Relaxed structures from a DFT study of W on Ga's site in GaSb (F-43m)

They can include metastable forms and reference structures, such as a clean host or a free molecule. Learned potentials proposed many of the starting structures, and made any amorphous part.

A periodic cell (Ga26Sb27W, charge -2, net moment 1 μB), relaxed in DD-RSH-CAM with forces of up to 0.13 eV/Å left:
54
Lattice="9.157 0 -9.157 0 9.157 -9.157 9.157 9.157 0" pbc="T T T"
Ga 12.211 12.221 -18.291
Sb 16.905 16.852 -16.935
Sb 13.73 13.762 -16.791
Sb 10.729 10.691 -16.73
Ga 9.175 12.227 -15.252
Ga 15.251 12.226 -15.265
Ga 15.325 18.245 -15.34
Ga 12.228 15.286 -15.244
Sb 10.669 7.617 -13.759
Sb 7.614 10.681 -13.769
Sb 13.725 10.705 -13.745
Sb 10.684 13.762 -13.738
Sb 16.779 13.766 -13.747
Sb 13.728 16.871 -13.742
Ga 12.202 6.116 -12.207
Ga 9.15 9.163 -12.236
Ga 15.23 9.163 -12.241
Ga 12.207 12.226 -12.217
Ga 18.269 12.215 -12.22
Ga 9.176 15.263 -12.182
Ga 15.229 15.286 -12.239
Ga 12.124 18.246 -12.151
Sb 10.674 4.579 -10.692
Sb 7.619 7.643 -10.694
Sb 13.751 7.624 -10.683
Sb 16.759 10.642 -10.721
Sb 4.537 10.677 -10.698
Sb 10.68 10.683 -10.693
Sb 7.603 13.718 -10.709
Sb 13.724 13.764 -10.685
Sb 10.528 16.851 -10.574
Ga 9.151 6.111 -9.162
Ga 6.077 9.162 -9.165
Ga 12.224 9.163 -9.162
Ga 9.149 12.22 -9.164
Ga 15.257 12.209 -9.204
Ga 12.147 15.277 -9.198
W 9.173 0.172 -9.142
Ga 6.138 15.267 -9.133
Sb 7.62 4.579 -7.64
Sb 4.55 7.618 -7.648
Sb 10.681 7.645 -7.632
Sb 7.618 10.683 -7.635
Sb 13.762 10.683 -7.633
Sb 10.695 13.718 -7.619
Ga 9.12 15.274 -6.16
Ga 6.101 6.115 -6.116
Ga 3.071 9.152 -6.084
Ga 9.149 9.164 -6.09
Ga 12.219 12.176 -6.1
Sb 4.571 4.584 -4.585
Sb 7.627 7.623 -4.566
Sb 10.681 10.688 -4.558
Ga 6.082 3.018 -3.069

A periodic cell (Ga26Sb27W, net moment 1 μB), relaxed in DD-RSH-CAM with forces of up to 0.13 eV/Å left:
54
Lattice="9.157 0 -9.157 0 9.157 -9.157 9.157 9.157 0" pbc="T T T"
Ga 12.188 12.187 -18.309
Sb 10.624 10.656 -16.8
Sb 13.714 13.722 -16.795
Sb 16.796 16.767 -16.786
Ga 12.215 9.185 -15.262
Sb 10.7 7.646 -13.733
Sb 7.628 10.684 -13.729
Sb 13.735 10.714 -13.733
Sb 10.679 13.737 -13.733
Sb 16.792 13.736 -13.735
Sb 13.735 16.804 -13.736
Ga 6.104 6.107 -12.209
Ga 12.217 6.112 -12.205
Ga 9.16 9.156 -12.209
Ga 15.258 9.183 -12.207
Ga 12.206 12.218 -12.196
Sb 10.692 4.588 -10.678
Sb 7.633 7.633 -10.685
Sb 13.74 7.644 -10.684
Sb 4.581 10.688 -10.679
Sb 10.683 10.684 -10.68
Sb 16.846 10.662 -10.675
Sb 7.624 13.734 -10.676
Sb 13.754 13.726 -10.671
Sb 10.675 16.778 -10.681
Ga 6.126 3.032 -9.16
Ga 3.066 6.102 -9.154
Ga 9.157 6.104 -9.156
Ga 15.244 6.096 -9.154
Ga 6.105 9.154 -9.158
Ga 12.209 9.154 -9.154
Ga 9.157 12.209 -9.156
W 9.148 18.26 -9.158
Sb 7.623 4.586 -7.633
Sb 4.577 7.643 -7.625
Sb 10.68 7.633 -7.628
Sb 7.63 10.684 -7.633
Sb 13.734 10.687 -7.636
Sb 10.689 13.734 -7.636
Ga 6.107 0.011 -6.111
Ga 3.056 3.055 -6.105
Ga 9.138 3.064 -6.096
Ga 0.034 6.096 -6.087
Ga 6.101 6.111 -6.105
Ga 12.21 6.106 -6.103
Ga 9.153 9.155 -6.103
Ga 6.109 12.216 -6.114
Sb 4.578 4.584 -4.578
Sb 7.616 7.644 -4.577
Sb 10.686 10.683 -4.586
Ga 0.027 3.066 -3.06
Ga 6.104 3.055 -3.051
Ga 9.13 6.097 -3.063
Ga 3.052 0.012 -3.046

A periodic cell (Ga26Sb27W, net moment 3 μB), relaxed in HSE06:
54
Lattice="9.157 0 -9.157 0 9.157 -9.157 9.157 9.157 0" pbc="T T T"
Sb 13.732 13.73 -16.79
Sb 16.789 16.794 -16.799
Sb 10.742 10.651 -16.721
Ga 9.155 6.11 -15.253
Ga 9.164 12.203 -15.254
Ga 12.206 15.25 -15.265
Sb 10.682 7.63 -13.727
Sb 7.635 10.691 -13.726
Sb 13.731 10.697 -13.737
Sb 10.682 13.731 -13.736
Sb 16.788 13.729 -13.733
Sb 13.735 16.784 -13.736
Ga 6.106 6.094 -12.202
Ga 12.205 6.098 -12.201
Ga 9.158 9.155 -12.203
Ga 12.208 12.208 -12.207
Sb 10.677 4.562 -10.677
Sb 7.632 7.627 -10.681
Sb 13.73 7.631 -10.682
Sb 16.735 10.625 -10.738
Sb 4.585 10.69 -10.678
Sb 10.68 10.69 -10.68
Sb 13.735 13.73 -10.675
Sb 7.633 13.751 -10.683
Sb 10.668 16.796 -10.684
Ga 3.053 6.114 -9.154
Ga 9.158 6.094 -9.156
Ga 15.253 6.105 -9.155
Ga 6.11 9.155 -9.156
Ga 12.206 9.155 -9.157
Ga 3.054 12.198 -9.15
Ga 9.156 12.218 -9.157
Ga 15.266 12.194 -9.159
W 9.164 0.047 -9.149
Sb 7.637 4.563 -7.635
Sb 4.585 7.632 -7.631
Sb 10.681 7.627 -7.632
Sb 7.632 10.689 -7.633
Sb 13.726 10.691 -7.633
Sb 10.681 13.748 -7.63
Ga 6.1 0.026 -6.098
Ga 3.05 3.067 -6.106
Ga 6.112 6.099 -6.11
Ga 3.095 9.135 -6.06
Ga 9.156 9.155 -6.109
Ga 6.103 12.206 -6.106
Sb 4.58 4.587 -4.578
Sb 7.632 7.632 -4.583
Sb 10.679 10.69 -4.587
Ga 3.057 0.026 -3.057
Ga 9.161 6.105 -3.064
Ga 6.058 9.139 -3.1
Ga 9.153 12.195 -3.05
Ga 6.109 3.065 -3.047

A periodic cell (Ga26Sb27W, net moment 3 μB), relaxed in DD-RSH-CAM:
54
Lattice="9.157 0 -9.157 0 9.157 -9.157 9.157 9.157 0" pbc="T T T"
Sb 13.729 13.727 -16.791
Sb 16.788 16.799 -16.8
Sb 10.742 10.645 -16.721
Ga 9.152 6.112 -15.252
Ga 9.165 12.198 -15.257
Ga 12.205 15.25 -15.265
Sb 10.681 7.63 -13.726
Sb 7.634 10.692 -13.724
Sb 13.73 10.7 -13.738
Sb 10.681 13.729 -13.739
Sb 16.789 13.726 -13.73
Sb 13.735 16.783 -13.735
Ga 6.107 6.093 -12.201
Ga 12.205 6.098 -12.201
Ga 9.158 9.155 -12.203
Ga 12.207 12.209 -12.206
Sb 10.678 4.561 -10.678
Sb 7.632 7.626 -10.681
Sb 13.73 7.631 -10.682
Sb 16.736 10.616 -10.737
Sb 4.588 10.691 -10.679
Sb 10.68 10.69 -10.679
Sb 13.737 13.728 -10.673
Sb 7.635 13.756 -10.681
Sb 10.666 16.802 -10.684
Ga 3.053 6.117 -9.156
Ga 9.158 6.093 -9.156
Ga 15.251 6.107 -9.152
Ga 6.11 9.155 -9.156
Ga 12.205 9.155 -9.157
Ga 3.051 12.194 -9.151
Ga 9.156 12.218 -9.157
Ga 15.269 12.189 -9.159
W 9.164 0.046 -9.148
Sb 7.637 4.562 -7.635
Sb 4.585 7.631 -7.632
Sb 10.681 7.626 -7.633
Sb 7.633 10.689 -7.634
Sb 13.724 10.691 -7.633
Sb 10.678 13.753 -7.632
Ga 6.099 0.029 -6.097
Ga 3.048 3.071 -6.109
Ga 6.113 6.099 -6.11
Ga 3.096 9.135 -6.059
Ga 9.157 9.154 -6.109
Ga 6.104 12.207 -6.107
Sb 4.58 4.586 -4.578
Sb 7.632 7.631 -4.584
Sb 10.68 10.691 -4.589
Ga 3.059 0.029 -3.058
Ga 9.164 6.107 -3.065
Ga 6.056 9.138 -3.102
Ga 6.112 3.07 -3.044
Ga 9.153 12.19 -3.047
